HSE06 gives Ca2CdP2 (Cmc2_1, No. 36) a calculated band gap of 2.02 eV. In experiments on Ca2CdP2 (Cmc21), the optical gap is 1.98 eV (at an unstated temperature, by optical measurements).
HSE06 gives AuGaGeSe4 (I-4, No. 82) a calculated band gap of 1.60 eV.
DD-r2SCANH with spin-orbit coupling predicts that KLiTe (P4/nmm, No. 129) has a calculated band gap of 4.06 eV.
HSE06 predicts that KNbOCl4 (C2, No. 5) has a calculated band gap of 3.68 eV.
DD-RSH-CAM with spin-orbit coupling gives LuOI (P4/nmm, No. 129) a calculated band gap of 4.75 eV.
PBE predicts that Ba3Sr2Ge3 (Ima2, No. 46) has a calculated band gap of 0.00 eV.
r2SCAN+D3 gives CaHfBr6 (P-31m) a calculated band gap of 3.02 eV.
r2SCAN+rVV10 gives LuSI (Pmmn, No. 59) a calculated band gap of 2.83 eV.
PBEsol gives BaIr (P6_3/mmc, No. 194) a calculated band gap of 0.00 eV.
r2SCAN predicts that TiCrSi4 (F222, No. 22) has a calculated band gap of 0.00 eV.
HSE06 predicts that AgAlSiTe4 (I-4) has a calculated band gap of 1.79 eV.
HSE06 predicts that Li2ZnO2 (P4_2/nmc, No. 137) has a calculated band gap of 4.25 eV.
r2SCAN gives LiRh2Sb (F-43m, No. 216) a calculated band gap of 0.00 eV.
HSE06 gives Sr2BN2(N3) (C2/m, No. 12) a calculated band gap of 3.59 eV.
r2SCAN gives NaBa(BH4)2 (R-3m) a calculated band gap of 0.00 eV.
PBEsol gives BiSbTe2 (P3m1) a calculated band gap of 0.00 eV.
DD-r2SCANH with spin-orbit coupling predicts that Hg2GeSe4 (I-4) has a calculated band gap of 1.19 eV. In the lab, it shows a band gap of 1.17 eV (powder, UV-vis diffuse reflectance).
r2SCAN predicts that Ag2AlBS4 (I-42m, No. 121) has a calculated band gap of 1.91 eV.
HSE06 predicts that CaSiN2 (I-42d, No. 122) has a calculated band gap of 5.40 eV. Measurements on CaSiN2 (Pbca) find an optical gap of 4.5 eV (at an unstated temperature, by diffuse reflectance).
HSE06 predicts that CsVF6 (R-3, No. 148) has a calculated band gap of 5.20 eV.
HSE06+D3 gives ZnSb2F8 (C2/m, No. 12) a calculated band gap of 5.74 eV.
r2SCAN gives PtZnAs (F-43m) a calculated band gap of 0.00 eV.
HSE06 gives KLi2BN2 (I4/mmm, No. 139) a calculated band gap of 4.45 eV.
HSE06 predicts that Rb2(N3)Br (I4/mcm, No. 140) has a calculated band gap of 5.11 eV.
PBE gives K2GeI4 (Pba2, No. 32) a calculated band gap of 2.46 eV.
r2SCAN gives ThC2 (P4_2/mmc, No. 131) a calculated band gap of 0.00 eV. Measurements on ThC2 (C2/c) find a band gap of 0 eV (metallic, no gap).
HSE06 predicts that K3TlF4 (R3m) has a calculated band gap of 4.69 eV.
HSE06 gives RbScW2O8 (P-3m1, No. 164) a calculated band gap of 5.83 eV.
HSE06+D3 gives 1T-SnSe2 a calculated band gap of 1.11 eV. Measurements on SnSe2 (P-3m1) find a band gap of 1.2 eV (300 K, optical absorption).
PBE gives Ca2PtBi (P4/mmm, No. 123) a calculated band gap of 0.00 eV.
DD-RSH-CAM with spin-orbit coupling gives Cs2NaBiCl6 (Fm-3m, No. 225) a calculated band gap of 5.30 eV. Measurements on it find an optical gap of 3.1 eV (powder, diffuse reflectance).
HSE06 gives wurtzite-derived orthorhombic ZnSnN2 (Pna2_1, No. 33) a calculated band gap of 1.36 eV.